Zr28Ti8In8Pb5SnC20Bi6Te (space group Cm); r²SCAN; volume: 18.8 Å³ per atom
AlGa₇In₂As₁₀ (space group P1, No. 1); r2SCAN+rVV10; volume: 23.5 Å³ per atom
RhHgO₂ (space group R3̄m, No. 166); GGA-PBEsol; volume: 14.2 Å³ per atom
W₂Cs₃Si₂N₈ (space group P4̄m2, No. 115), Heᵢ center; r²SCAN; binding energy of one added He atom: -0.01 eV; volume that one added He atom takes up: 0.2 Å³; change of the cell's net moment with one He atom added: 0.00 μB
Cs2Rb3Sr2Ta2O8F3 (space group C2); r²SCAN; volume: 23.9 Å³ per atom
Mg₃Ge₃V₂O₁₂ (space group R3, No. 146); r2SCAN+U; shear modulus: 103 GPa; Young's modulus: 263 GPa
MgNaAs (space group P4/nmm, No. 129), V_{As} center; a hydrogen-like model (on r2SCAN's band mass) (remark: a hydrogen-like estimate); defect's donor level by DD-RSH-CAM, below the conduction-band bottom: 0.01 eV
Sr₄Hf₃SiB₈O₂₄ (space group R3̄, No. 148); HSE; calculated band gap: 6.86 eV
Rh₂LaP₂(1 0 0) (space group P4/nmm, No. 129); r²SCAN; surface energy: 1.02 J/m²
Cd₂V₂C (space group P3̄m1, No. 164); r²SCAN; volume: 14.6 Å³ per atom
Ti5Si4 (space group P41212), (110) surface; the study of a molecule's splitting in DFT (r2SCAN, on a path from the gas that only a learned potential relaxed) (remark: on (110)); barrier to splitting gaseous H2 in r2SCAN: 0 eV
Be₃Cu(1 1 1) (space group P4̄m2, No. 115); r²SCAN; surface energy: 2.47 J/m²
ScV2O4 (space group R3m); r²SCAN (remark: the magnetic order is undecided); largest atomic moment: 1.98 μB; magnetisation: 0.15 T
BiTi₂Sb₃(0 1 0) (space group Fmm2, No. 42); r²SCAN; surface energy: 0.82 J/m²
V₂O₅ (space group P4/n, No. 85); DD-RSH-CAM; calculated band gap: 3.72 eV; vs expt.: V2O5 (Pmmn): band gap 2.34 eV
LiAsTeO₆ (space group R3, No. 146); r²SCAN; density: 5.68 g/cm³; energy above competing phases: 107 meV/atom; cohesive energy: 3.91 eV/atom
SnRh₄FeMn₂(0 0 1) (space group Pmmn, No. 59); r²SCAN; work function: 4.48 eV
cubic Sc₂O₃(1 1 1) (space group Ia3̄, No. 206); r²SCAN; ionization energy: 6.37 eV
Ga₄CoMg(1 0 1) (space group Pmma, No. 51), non-spin-polarized; r2SCAN+rVV10; work function: 4.35 eV
RuSc₄Cl₆(2 1 0) (space group Pbam, No. 55); r2SCAN+rVV10 (remark: may be polar); surface energy: 0.27 J/m²
Co₄Zr₇As₈(1 1 1) (space group F4̄3m, No. 216), non-spin-polarized; r²SCAN (remark: may be polar); surface energy: 1.84 J/m²
BaCd2WN4 (space group I-42m); r²SCAN; density: 7.63 g/cm³; energy above competing phases: 57 meV/atom; cohesive energy: 4.38 eV/atom
coesite (SiO₂), Cuᵢ center; the study of a defect (r2SCAN, against HSE06's band edges); defect's formation energy in mid-gap, under the growth that favours it: 3.05 eV; mid-gap cost of interstitial Cu from its element: 3.05 eV
perovskite ErLaO₃; r²SCAN (remark: 4f moments left out); magnetic moment: 0.00 μB per atom
Zr₃Sc₂H₄S₂ (space group I4/mmm, No. 139); r²SCAN; bulk modulus: 112 GPa
SnCoWTa(0 0 1) (space group I4/mmm, No. 139); RPBE (remark: on (001), next to Sn); barrier to splitting gaseous H2 in RPBE: 1.12 eV; transition-state energy for splitting H2 in RPBE: 1.12 eV; energy of H2's fragments side by side in RPBE: 0.60 eV
Ga₂Sr₃O₆ (space group I4/mmm, No. 139); HSE; calculated least direct gap: 3.57 eV; calculated band gap with spin-orbit coupling: 2.85 eV
GeO₂ (space group Cm, No. 8); r²SCAN; static dielectric constant: 12.4; vs expt.: GeO2 (P42/mnm): static permittivity 14.5 (single crystal, in the basal plane, infrared reflectance)
ZrHfMgLi₂N₄ (space group P3m1, No. 156); r²SCAN; density: 5.98 g/cm³; energy above competing phases: 87 meV/atom; cohesive energy: 5.40 eV/atom
TlLiNaKF₆ (space group P2₁, No. 4); HSE; calculated least direct gap: 5.51 eV; calculated band gap with spin-orbit coupling: 5.49 eV
Au₃Mg (space group I4/mmm, No. 139); r²SCAN; shear modulus: 35 GPa; Young's modulus: 97 GPa
LiCu3Ti4O12 (space group Im-3); r²SCAN; volume: 9.9 Å³ per atom